DFT results

Compound, Symmetry, System, Functional, Remark, Result, lab value
RuIr₇, "Fm3̄m, No. 225", "substitutional Pt on the Ir site (Pt_Ir) (next to 12 Ir), 1 out of 28", OFR2, -, substitution energy 0.22 eV, -
Ta3NbSi3, Cmcm, -, DFT (PBEsol), -, density of states within about 0.4 eV of the Fermi level 0.521 states/eV per atom; energy of mixing from Nb4Si3 and Ta4Si3 in the I4/mmm structure 0.632 meV/atom, -
Ca₆Sn₂O(111) slab, "Fm3̄m, No. 225", 11.2 Å thin film, SevenNet-l3i5+D3(BJ) (machine-learned potential), -, surface energy 0.62 J/m², -
PtS2O8, C2/m, "neutral Cu interstitial, 33-atom cell", r2SCAN+D3(BJ), -, calculated widest gap near the Fermi level 1.011 eV; calculated gap between filled and empty levels 1.011 eV, -
Zr₂NiPt, "Pmc2₁, No. 26", -, DFT (PBEsol), -, density of states within about 0.4 eV of the Fermi level 0.827 states/eV per atom; shear modulus (Hill average) 41.50 GPa; Young's modulus (Hill average) 114.8 GPa; highest zone-centre vibration of the computed cell 212.4 cm⁻¹; Poisson's ratio (Hill average) 0.384; longitudinal speed of sound in a polycrystal 4.611 km/s, -
Mo₃S₂Se₃Te, "Cm, No. 8", -, rev-vdW-DF2, doubtful: it includes the strain energy of another functional's geometry, energy of formation -0.69 eV per atom, -
TiAgAl2, P4/mmm, "neutral Ti-on-Ag antisite, 32-atom cell", DFT-LDA, -, density of states within about 0.4 eV of the Fermi level 0.625 states/eV per atom, -
MgV2O6, C2/m, -, r2SCAN meta-GGA, -, lattice constant a 9.754 Å; lattice constant b 3.447 Å; lattice constant c 7.014 Å, "a = 9.279, b = 3.502, c = 6.731 Å (powder, X-ray diffraction, on the paper's own axes)"
ordered Sn₀.₂₅Ge₀.₇₅O₂, "C2, No. 5", "substitutional B on the Ge site (B_Ge) (site 2 of 2), 1 out of 6", HSE06 hybrid DFT, -, substitution energy 0.94 eV, -
CaNiRuGe₂(100) slab, "I4̄m2, No. 119", 4.0 Å thin film, r2SCAN meta-GGA, -, mean distance to the nearest neighbour 2.440 Å; distance between the film's outermost nuclei 2.591 Å; shortest distance between two atoms 2.293 Å, -
K2TeI4, I4/mmm, "Br substituting for I, 1 in 16", HSE06 hybrid DFT, -, lattice constant a 8.325 Å; lattice constant c 9.210 Å; mean distance from the doped site to its nearest neighbour 2.797 Å; change in volume per atom -1.127 %, -
Ge4C, -, "(11-20) film, about 7 Å thick ({110} on the underlying cubic axes), with Si for the outermost Ge", HSE06 hybrid DFT, -, density of states within about 0.2 eV of the Fermi level 0.291 states/eV per atom, -
Ba₂V₃O₉, "P2₁, No. 4", "substitutional Sr on the Ba site (Sr_Ba) (10-fold site), 1 out of 4", HSE06 hybrid DFT, doubtful: it includes the strain energy of another functional's geometry, substitution energy 0.17 eV, -
rhombohedral Y₂Fe₁₇N₃, -, "neutral Fe monovacancy (V_Fe) (site 3 of 4), supercell size: 44 atoms", r2SCAN meta-GGA, -, density of states within about 0.4 eV of the Fermi level 0.518 states/eV per atom; spin polarisation near the Fermi level -25.85 %; net spin moment of the cell 86.21 μB; largest spin moment on one atom 3.017 μB, -
Sc₄Au₂CuGa(112̄0) slab, "R3̄m, No. 166", 7.0 Å thin film, r2SCAN meta-GGA, -, mean distance to the nearest neighbour 2.797 Å; distance between the film's outermost nuclei 5.400 Å; shortest distance between two atoms 2.681 Å, -
YSeO₃F, "P2₁/c, No. 14", -, SevenNet-0+D3(BJ) (machine-learned potential), -, energy of formation -2.47 eV per atom, -